Crystal; Symmetry; Case; Functional; Remark; Result; experiment
La5Si5I3; #12; (001) in-plane biaxial strain of -3%; DFT-r2SCAN; -; N(E) within ~0.4 eV of EF 0.329 states/eV per atom; -
NaBiTi2O6; P4mm; +0.5% biaxial strain in the (001) plane; DFT (LDA); -; "lowest Γ-point phonon frequency excluding acoustic modes (imaginary reported as negative) 44.17 cm^-1; average electronic part of the relative permittivity 6.171; zero-frequency electronic refractive index (directional average) 2.484; Δn (ne − no) -0.079"; NaBiTi2O6 (alloy, R3c): refractive index 2.321 (film, transmission fringes)
HfNiGe2; Pmn21; +2.4% uniaxial strain along [001], other dimensions held; DFT-PBEsol; -; "average nearest-neighbor distance ⟨dNN⟩ 2.472 Å; d_min(Hf–first shell) 2.711 Å; maximum first-shell Hf–neighbour separation r_max 3.115 Å"; -
PtNi3AuZn3; #115; (100) in-plane biaxial strain of -0.8%; PET-OMat-S (machine-learned potential); -; "energy relative to the unstrained structure 0.882 meV/atom; avg. in-plane stress (+ = tension) -1.307 GPa"; -
Fe6CuSn4; R-3m; -; PET-OMat-S (machine-learned potential); -; elastic constant C44 11.08 GPa; -
Cu3Sc2AlO6; C2/m; -; DFT (LDA); doubtful; CBM effective mass 1.02 m0; -
HgMnTe2; #164; -; DFT-PBE; -; magnetization M 0.64 Bohr magnetons per atom; -
Sr2MgReS6; #225; initial structure: I4/mmm; DFT-PBEsol; -; formation energy from the elements -1.04 eV/atom; -